Computed values

PET-MAD-S 1.6+D3(BJ) (machine-learned potential) gives C₇H₇NO₃S [P-1] (at 2 GPa) (remark: without LO-TO splitting) a maximum zone-center phonon frequency (no LO-TO splitting) of 3244 cm-1.
HSE06+D3(BJ) predicts that C₁₈H₁₂Br₄ [P-1] (remark: doubtful: the cell isn't fully relaxed) has a computed lowest direct bandgap of 2.072 eV.
r2SCAN meta-GGA predicts that MgCdB4 [Pmma] has a theoretical density of 4.815 g cm⁻³ and a nearest-neighbor distance averaged over all atoms of 2.035 Å.
r2SCAN meta-GGA predicts that LaNiO₃ [P4/mbm] has a mean atomic volume of 11.2 Å³ per atom. As measured, LaNiO3 (R-3c) has a volume of 11.25 Å³/atom (diffraction).
r2SCAN meta-GGA predicts that MgPb₃S₂SeTe [I4mm] (+1.6% [110] uniaxial strain) has a mean transverse strain ε_trans of -0.535 %.
r2SCAN meta-GGA predicts that Ca₂CoTeO₆ [P2₁/c] (ferromagnetic) has a ΔEf of -2.20 eV per atom.
CAM-B3LYP gives Cs₂CuBrCl₆ [I4/mmm] (under +1.5% shear between [001] and [100]) a computed lowest direct bandgap of 4.185 eV.
rVV10 gives C₁₀H₈Br₂Cl₂N₂Pt [P-1] a mean atomic volume of 12.8 Å³ per atom. As measured, it has a volume of 13.07 Å³/atom (150 K, diffraction).
PET-OMAD-S (machine-learned potential) gives ordered Cu₂Zn₀.₅Hg₀.₅SnSe₃Te [Cm] (-1.5% [010] uniaxial strain) a strain energy of 0.926 meV/atom and an axial stress under uniaxial loading (tensile positive) of -0.800 GPa.
HSE06 hybrid DFT predicts that Ru₂CoAgAl₆ [Amm2] (at 10 GPa) has an electronic density of states near the Fermi level (within about 0.2 eV) of 0.258 states/eV per atom.
SCAN gives ordered Ta₀.₅Nb₀.₅C [P-6m2] a ΔEf of -0.54 eV per atom.
GAM gives YAu2Al2 [I4/mmm] (remark: doubtful: it relaxed to a cell whose proportions differ from the given one's by over 8%) a ΔEf of -0.18 eV per atom.
PBEsol+DMFT predicts that LuMnOTe₂ [C2/m] (in the unit cell of LaMnOTe₂) has a largest lasting magnetic moment of any d shell in the paramagnetic regime of 4.290 Bohr magnetons and a largest equal-time local magnetic moment of any d shell of 4.349 Bohr magnetons.
DFT (PBEsol) predicts that Ta₃TiMn₈Ga₄ [Pm-3m] has a mean atomic volume of 13.0 Å³ per atom.
BEEF-vdW gives r-BN (at 1.5 GPa) a conduction-band effective mass of 0.55 m₀.
RPA@r2SCAN gives MnAl₂Sn [P6₃/mmc] (remark: doubtful: it includes the strain energy of another functional's geometry) a ΔEf of 0.00 eV per atom.